Sn₂MoO₆ [P4₂/mnm, No. 136]; HSE06 hybrid DFT; calculated gap between filled and empty levels 1.587 eV; largest spin moment on one atom 1.274 μB
Pb₇S₅Se₂ [C2/m, No. 12], Bi-for-Pb substitution (site 1 of 4), 1 in every 21 substituted; HSE06 hybrid DFT; calculated widest gap near the Fermi level 0.736 eV; calculated gap between filled and empty levels 0.000 eV
CoAu2AgIn [P3m1], (11-20) surface, 8.7 Å film; PBEsol+DMFT; largest lasting moment of a d shell in the paramagnet 1.798 μB; largest instantaneous moment of a d shell 1.921 μB
SnInMg₁₄ [P4/mmm, No. 123], neutral Mg-site vacancy (site 3 of 5), 32-site supercell; AM05; density of states within about 0.4 eV of the Fermi level 0.416 states/eV per atom
BiTlNaCs [R3m, No. 160], neutral Tl interstitial, 32-site supercell; DFT (PBEsol) (remark: doubtful); net spin moment of the cell 0.127 μB; largest spin moment on one atom 0.011 μB
AuPt₂ [I4/mmm, No. 139]; LDA (VWN); density of states within about 0.2 eV of the Fermi level 1.309 states/eV per atom; mean Fermi velocity 3.500 10⁵ m/s
W₄VTiN₆ [Pm, No. 6], neutral W-site vacancy (site 2 of 4), vs. pure elements, 24 atoms/cell; r²SCAN+SOC (remark: doubtful: it includes the strain energy of another functional's geometry); formation energy -1.56 eV
Ir₃HfSc₂(1 1 0) surface [P4/mmm, No. 123], 6.6 Å thick layer; vdW-DF-cx (remark: doubtful); density of states within about 0.2 eV of the Fermi level 0.664 states/eV per atom
Y₂PTe(11-20) surface [R-3m, No. 166], 6.1 Å thick layer; r²SCAN+SOC; work function 3.22 eV
ferroelectric TaLiO₃, As-for-Li substitution, 1 in every 8 substituted; r2SCAN meta-GGA; lattice constant a 5.234 Å; lattice constant c 13.63 Å; change in volume per atom 2.562 %
tetragonal rutile SnO₂, Zn-for-Sn substitution, 1 in every 8 substituted; HSE06 hybrid DFT; calculated widest gap near the Fermi level 2.205 eV; calculated gap between filled and empty levels 0.156 eV; net spin moment of the cell 2 μB; largest spin moment on one atom 0.290 μB [experiment: undoped SnO2 (rutile, P42/mnm): band gap 3.8 eV (powder, UV-vis-NIR diffuse reflectance)]
GaBaSbF [P4/nmm, No. 129]; TM; calculated band gap 0.00 eV
NbAlSr₂O₆ [I4/m, No. 87], As-for-O substitution (site 1 of 2), 1 in every 24 substituted; MGGAC; calculated widest gap near the Fermi level 1.805 eV; calculated gap between filled and empty levels 0.000 eV
Pd₅MnMg₄(1 1 0) surface [P4/mmm, No. 123], 8.5 Å thick layer; r²SCAN+rVV10 (remark: not the ground state); spin polarisation near the Fermi level -9.90 %; largest spin moment on one atom 4.414 μB
Au₃Ni₄(1 0 0) surface [I4/mmm, No. 139], 5.5 Å thick layer; PET-OMat-S (machine-learned potential); surface energy 1.25 J/m²
Al2S2Se [C2/m], sheet, 2 layers; DFT-LDA; ionization potential 6.07 eV
Sn5Ge7 [P3], In substituting for Sn (next to 1 Ge and 3 Sn), 1 in 15; DFT (PBEsol); density of states within about 0.4 eV of the Fermi level 0.148 states/eV per atom
WBaO₄ [P2₁/m, No. 11], N-for-O substitution (site 2 of 3), 1 in every 16 substituted; PBEsol+SOC; net spin moment of the cell 0.999 μB; largest spin moment on one atom 0.425 μB; largest orbital moment on one atom, in size 0.010 μB
OsRb₂F₂Br₄ [C2/m, No. 12]; r2SCAN meta-GGA; largest spin moment on one atom 1.145 μB
HgSnS₂ [P-1, No. 2]; DFT-LDA (remark: doubtful: it includes the strain energy of another functional's geometry); formation energy -0.33 eV per atom
VZrGe(0 0 1) surface [I4/mmm, No. 139], 7.2 Å thick layer; mBEEF (remark: doubtful: it includes the strain energy of another functional's geometry); surface energy 1.59 J/m²
Cu2GeSeTe2 [Imm2], (010) surface, 12.3 Å film; SCAN+rVV10 (remark: doubtful); density of states within about 0.2 eV of the Fermi level 0.272 states/eV per atom
ordered HfS₀.₅Te₁.₅ [C2/m, No. 12], neutral S-site vacancy, vs. pure elements, 36 atoms/cell; PET-MAD-S 1.6 (machine-learned potential) (remark: doubtful: it includes the strain energy of another functional's geometry); formation energy 3.74 eV
Ga₂Au₂Y [I4/mmm, No. 139]; rSCAN; density of states within about 0.4 eV of the Fermi level 0.429 states/eV per atom